Simulation summary

Within optB86b-vdW, YHfNb2Ge2 (P4mm) is found to have a volume per atom of 19.4 Å³ per atom.

Within DFT-LDA, orthorhombic Ga2Al2As3Bi (Cmm2, No. 35) is found to have a K0 of 66 GPa.

Lu2BiTe (R-3m) was studied in hybrid DFT (HSE06), where its DOS near EF (about ±0.2 eV) equals 0.357 states/eV per atom and its average vF equals 6.997 10⁵ m/s.

tetragonal diplatinum silicide (Pt2Si) (I4/mmm, No. 139) was studied in DFT (r2SCAN), where its volume per atom equals 15.4 Å³ per atom. Measurements on Pt2Si (I4/mmm) find a volume of 15.49 Å³/atom (diffraction).

tetragonal ZrNb3N4 (I4/mmm, No. 139) was studied in PET-MAD-S 1.6 (machine-learned potential), where its lowest Γ-point phonon frequency excluding acoustic modes (imaginary reported as negative) equals -234.9 cm⁻¹.

Mg7S2Se3Te2 (R3m) (-1% biaxial strain in the (0001) plane) was studied in hybrid DFT (HSE06), where its theoretical energy gap equals 2.16 eV.

orthorhombic Sc4AsTe3 (Cmmm, No. 65) was studied in hybrid DFT (HSE06) (remark: doubtful: it includes the strain energy of another functional's geometry), where its E_f equals -1.38 eV/atom.

trigonal KAsS2 (P-3m1, No. 164) was studied in HISS, where its theoretical minimum vertical band gap equals 2.704 eV, its hole eff. mass (directional harmonic avg.) equals 0.824 mₑ, its Voigt–Reuss–Hill shear modulus equals 31.99 GPa, its aggregate Young's modulus Y (VRH) equals 79.76 GPa, its C11 equals 101.5 GPa and its C12 equals 30.13 GPa.